Crystal, Space group, Functional, Remark, Mean atomic volume [Å³/atom], measured
SiO2, "P6_322, no. 182", rigid-ion Morse (force field), doubtful, 17.0, "SiO2 (P3221): volume 12.56 Å³/atom (298 K, diffraction)"
MgTl2SiTe4, I-42m, AM05, -, 31.4, -
LaRhGeO, P4/nmm, MACE-MPA-0 (machine-learned potential), -, 18.3, -
Sb6STe8, "Cm, no. 8", rVV10, -, 33.3, -
PdAu2Sn2, C2/c, r²SCAN, -, 19.9, -
FeCoNi4, "Pmm2, no. 25", r²SCAN, -, 10.8, -
Zr3VMo2Ge4, "Amm2, no. 38", PET-OMat-S (machine-learned potential), -, 17.2, -
Au4Cu5Zn, "C2/m, no. 12", PET-OMAD-S (machine-learned potential), -, 13.9, -
V9Mo, C2/m, r²SCAN, -, 13.5, -
Ti4CuTe8, "F-43m, no. 216", SevenNet-l3i5 (machine-learned potential), -, 27.1, -
BaAu2F12, "P-4m2, no. 115", r²SCAN+D3(BJ), -, 16.9, -
AlInGa4Te3S3, "Cm, no. 8", HSE06+D3, -, 26.7, -
NaO, "P-6m2, no. 187", OFR2, -, 12.4, NaO (P-62m): volume 12.48 Å³/atom (diffraction)
Hf3Ti3Ni4Zn2, "I4/mmm, no. 139", GGA-PBEsol, -, 14.9, -
BiSe2Cl4, P-1, HSE06+D3, -, 31.2, -
FeCu4SeS3, Cm, r²SCAN, -, 17.2, -
LiCu4Zn4, "I4/mmm, no. 139", HSE03, -, 13.2, -
Mn5Fe, "Cmmm, no. 65", MEAM (force field), -, 12.4, -
CuInSnTeSe3, "P1, no. 1", GGA-PBEsol, -, 27.3, -
Mo4Cr3WMn4Al4, P-43m, r²SCAN, doubtful: the cell isn't fully relaxed, 13.5, -
SnS2, Fd-3m, LAK, -, 24.1, -
SnSi3As4S4, "P1, no. 1", vdW-DF2, -, 27.5, -
ScNiAl5, P4/mmm, r²SCAN, -, 16.0, -
ordered Ta0.25Nb0.75Zn, "I4mm, no. 107", HSE06, -, 17.0, -